Computed values

Crystal & Symmetry & System & Theory & Remark & Result & experiment \\
\hline
BaSr₂NiO₄ & C2/c, no. 15 & at 5 GPa & r2SCAN+rVV10 & - & computed band gap 1.12 eV & - \\
NbRuCu₂ & P4/mmm, no. 123 & - & DFT-HSE06 & - & lowest optical phonon at the zone centre (negative if imaginary) 148.9 cm⁻¹ & - \\
AgGaGeO4 & I-4 & - & DFT-r2SCAN & - & volume 14.7 Å³/atom & - \\
CuBS2 & I-42d & +3% uniaxial strain along [001] & GLLB-SC & - & computed band gap 3.40 eV & unstrained CuBS2 (I-42d): band gap 3.61 eV (powder, UV-Vis diffuse reflectance) \\
La2PdZnAs2O2 & P-4m2 & - & DFT-PBEsol & - & energy of formation -1.88 eV/atom & - \\
Sc₃C₂ & P3̄m1, no. 164 & - & DFT-PBEsol & without LO-TO splitting & top optical phonon 596 cm-1 & - \\
CaMgSi₂P₄ & I4̄, no. 82 & - & HSE12 & - & computed band gap 2.18 eV & - \\
Ru & - & +2% [11̄00] uniaxial strain & rev-vdW-DF2 & doubtful: the k-mesh, or the interpolation on it, may be too coarse & lowest optical phonon at the zone centre (negative if imaginary) 191.4 cm⁻¹ & - \\
L12 CrPt3 & Pm-3m & +1.5% biaxial strain in the (110) plane & MS2 & - & net moment 0.68 μB/atom & CrPt3 (Pm-3m): net moment 0.63 μB/atom (from the magnetisation, on an annealed alloy) \\
TaCoAl5 & P4/mmm & - & EAM (force field) & doubtful: it relaxed to a cell whose proportions differ from the given one's by over 8% & bulk modulus 66 GPa & - \\
Au3Pd2 & I4/mmm & - & PET-OMAD-S (machine-learned potential) & - & elastic constant C44 65.77 GPa; Poisson's ratio (Hill average) 0.402; longitudinal speed of sound in a polycrystal 3.656 km/s; transverse speed of sound in a polycrystal 1.482 km/s; elastic Debye temperature 198.6 K & - \\
Hf2Cr3Pt & R-3m & - & DFT-r2SCAN & without LO-TO splitting & top optical phonon 315 cm-1 & - \\
Sr2PdAlGa2 & P-6m2 & - & PET-OMat-S (machine-learned potential) & - & volume 26.1 Å³/atom & - \\
CuBC₄N₄ & P4̄3m, no. 215 & - & ωB97X & doubtful: the cell isn't fully relaxed & computed smallest direct gap 9.969 eV & - \\
Zn₂Ge₂P₂SbAs & P1, no. 1 & biaxially strained by +2.4% in the (001) plane, cell otherwise fixed & DFT-r2SCAN & - & computed band gap 0.54 eV & - \\
ScRhGa₅ & P4/mmm, no. 123 & - & DFT-r2SCAN & - & resistivity from phonons at 300 K (in the basal plane) 14.71 μΩ cm; resistivity from phonons at 300 K (along c) 22.14 μΩ cm; electron-phonon coupling constant λ 0.380; electrons' mean free path at 300 K 9.452 nm & - \\
ZrSnO₄ & I4̄m2, no. 119 & (001) plane strained biaxially by +2.4% & DFT-PBEsol & - & volume 14.4 Å³/atom & - \\
akimotoite (MgSiO₃) & R3̄, no. 148 & -1.5% [11̄00] uniaxial strain & DFT-HSE06 & - & computed band gap 8.25 eV & unstrained MgSiO3 (enstatite, Pbca): band gap 8.8 eV (300 K, normal-incidence specular reflectance) \\
InAlN₂ & R3m, no. 160 & (101̄0) plane strained biaxially by -0.8% & PBEsol+D3 & - & computed smallest direct gap 0.959 eV & Al0.5In0.5N (alloy, wurtzite, P63mc): optical gap 2.56 eV (film, sputtered on sapphire, degenerate n-type 10^20-10^21 cm-3, Burstein-Moss shifted) \\
Li₂PbGeS₄ & I4̄2m, no. 121 & +2.4% [001] uniaxial strain & DD-r2SCANH & - & computed smallest direct gap 3.429 eV & - \\
Mo & - & -1.5% [001] uniaxial strain & AM05 & - & volume 15.1 Å³/atom & unstrained Mo (Im-3m): volume 15.57 Å³/atom (diffraction) \\
Cd₂Hg₂ZnS₅ & R3m, no. 160 & (0001) plane strained biaxially by -1.5% & r2SCAN+D4 & - & energy relative to the unstrained cell 3.242 meV/atom; mean in-plane stress, positive in tension -1.438 GPa & - \\
BaSrTe₂O₈ & R3̄, no. 148 & - & DFT-HSE06 & - & mean electron mass 0.50 m_e & - \\
AgAlS₂ & P3m1, no. 156 & - & PET-OMAD-S (machine-learned potential) & - & lowest optical phonon at the zone centre (negative if imaginary) 42.87 cm⁻¹ & - \\